Calculations on the (100) surface of LaIrGe3 in I4mm (4.4 Å film) with PET-OMAD-S (machine-learned potential) yield a surface energy of 1.01 J/m^2. With RPBE, we obtain for GeBiSbTe₄ in P2, no. 3 a theoretical E_gap of 0.00 eV. Measurements on GeBiSbTe4 (trigonal, R-3m) find a band gap of 0.2 eV. With r2SCAN, we obtain for the (001) facet of TaAg in P4/nmm, no. 129 (d_slab = 12.1 Å) an electronic density of states near the Fermi level (within about 0.2 eV) of 1.091 states/eV per atom. With PBEsol, we obtain for rocksalt TiN a volume of 9.3 Å³/atom. Measurements on it find a volume of 9.51 Å³/atom (diffraction).